With evGW0@r2SCAN, we obtain for Ba4ClHN2 (R-3m) a computed min. direct gap of 1.974 eV. Calculations on SrPtCuGa2 (P4/nmm) (+1.5% biaxial strain in the (001) plane) with DFT (PBEsol) yield a V/N of 19 A^3/atom. With TM, we obtain for NSiY3 (Cmcm) an electronic density of states near the Fermi level (within about 0.2 eV) of 0.892 states/eV per atom. With hybrid DFT (HSE06), we obtain for InLi4Sc3Te8 (C2/m) a ΔEf of -1.2 eV atom⁻¹. Calculations on AuDyPd4 (F-43m) with hybrid DFT (HSE06) yield a V/N of 18 A^3/atom. Calculations on Al5Co4Rh (P4/mmm) with DFT (PBEsol) yield a V/N of 12 A^3/atom. Calculations on AsPSe8Ti2 (C2/m) (-1.2% isotropic strain within the (001) plane) with rev-vdW-DF2 yield an electronic density of states near the Fermi level (within about 0.4 eV) of 0.406 states/eV per atom, a strain energy of 1.698 meV atom⁻¹ and a mean biaxial stress (tension positive) of -1.051 GPa. With rev-vdW-DF2, we obtain for Hf2Zr2S7Se (P3m1) a harmonic mean of the directional hole effective masses of 0.299 m_0 and a median photon energy of the optical transitions of 3.208 eV. Calculations on PbPd2 (P6_3/mmc) (+2% isotropic strain within the (0001) plane) with WC (remark: doubtful: the average over energy may be far from the value at the Fermi level itself, and can even change the other way) yield an electronic density of states near the Fermi level (within about 0.2 eV) of 0.538 states/eV per atom. Calculations on arsenic sulfoiodide (P-1) with AFQMC yield a cohesive energy of 2.640 eV atom⁻¹. With PET-MAD-S 1.6 (machine-learned potential), we obtain for MgN5Ti4 (Immm) an incompressibility of 249 GPa. Calculations on Au2MnPt9 (P4/mmm) (-0.75% isotropic strain within the (100) plane) with MACE-MPA-0 (machine-learned potential) yield a V/N of 16 A^3/atom. With hybrid DFT (HSE06), we obtain for LaSH (P-6m2) (at 6 GPa) a unit-cell parameter a of 3.916 Å, a cell parameter along the c axis of 3.844 Å, a mass density of 5.593 g/cm^3, a ⟨dNN⟩ of 2.497 Å, a smallest first-neighbour distance of hydrogen of 2.261 Å and a longest H–neighbour distance in the first coordination sphere of 2.261 Å. Calculations on disodium oxide (Fd-3m) (-2% isotropic strain within the (111) plane) with DFT (PBEsol) yield a V/N of 40 A^3/atom. When unstrained Na2O (Fm-3m) is measured, the volume is 14.25 Å³/atom (diffraction). With rVV10, we obtain for C18H12Br4 (P-1) (remark: doubtful) an electron effective mass of 0.61 m_0. With DFT (PBEsol), we obtain for silver yttrium molybdate (P-3m1) a ΔEf of -2.1 eV atom⁻¹. Calculations on InSr2Te4Y (P2/m) with PET-OMat-S (machine-learned potential) yield a V/N of 36 A^3/atom. With rVV10, we obtain for LiRhS2 (R-3m) (remark: doubtful: it includes the strain energy of another functional's geometry) a ΔEf of -0.9 eV atom⁻¹. With DFT (PBEsol), we obtain for hcp gadolinium metal a mass density of 8.328 g/cm^3, a ⟨dNN⟩ of 3.516 Å, a unit-cell parameter a of 3.564 Å, a cell parameter along the c axis of 5.702 Å and an average nearest-neighbor distance at the 12-coordinate Gd site of 3.540 Å. As measured, Gd (P63/mmc) has a density of 7.886 g/cm³ (293 K) and a = 3.634, c = 5.781 Å (hcp). With DFT (LDA), we obtain for CoNi4Al5 (P3m1) (-1.2% biaxial strain in the (0001) plane) a V/N of 12 A^3/atom. Calculations on ordered Mg0.4Cd0.4Zn0.2Te (Cm) with DFT (r2SCAN) (remark: doubtful: it includes the strain energy of another functional's geometry) yield a ΔEf of -0.8 eV atom⁻¹. Calculations on Li3MgPt4Zn4 (Cm) with DFT (LDA) yield a computed bandgap of 0.0 eV. Calculations on AlGa2HfZn3 (C2/c) with vdW-DF (remark: doubtful: it includes the strain energy of another functional's geometry) yield an E_rel (reference: C2/m ordering, 67% unlike pairs) of 0.333 meV atom⁻¹. With PBEsol+D3(BJ), we obtain for CP2Si (Pmn2_1) an electronic density of states near the Fermi level (within about 0.2 eV) of 0.081 states/eV per atom.